DFT results

1. chalcopyrite MgSiP2 in I-42d: rev-vdW-DF2 average volume per atom 21.0 Å³ per atom; vs experiment: volume = 20.65 Å³/atom (diffraction)
2. Li₃InF₆ in No. 225: GLLB-SC calculated smallest direct gap 9.674 eV
3. rutile SnO2 in P42/mnm, +3% biaxial strain in the (001) plane: GGA-PBE lowest zone-centre optic mode frequency (negative when imaginary) 89.92 cm-1
4. CsO₃Cl in No. 160, biaxially strained by +0.75% in the (112̄0) plane: GGA-PBE length of lattice vector a 6.511 angstrom, unit-cell edge length c 8.950 angstrom, ρ_calc 3.302 g/cm3, nearest-neighbor distance averaged over all atoms 1.868 angstrom, smallest first-neighbour distance of chlorine 1.510 angstrom, longest Cl–neighbour distance in the first coordination sphere 1.511 angstrom; vs experiment: unstrained CsO3Cl (R3m): a = 6.424, c = 8.254 Å; unstrained CsO3Cl (hexagonal, R3m): density = 3.57 g/cm³ (298 K)
5. CsSnF₃ in No. 221: GGA-PBE average volume per atom 22.2 Å³ per atom; vs experiment: CsSnF3 (P21/c): volume = 22.72 Å³/atom (296 K, diffraction)
6. tetradymite-type Sb₂SeTe₂ in No. 166: PBE+D3(BJ) average volume per atom 29.7 Å³ per atom; vs experiment: volume = 30.32 Å³/atom (302 K, diffraction)
7. Ti5CN4 in I4/m: GGA-PBEsol average volume per atom 9.4 Å³ per atom
8. TiSiO4 in C2, at 4 GPa: vdW-DF-cx average electron effective mass 4.00 m0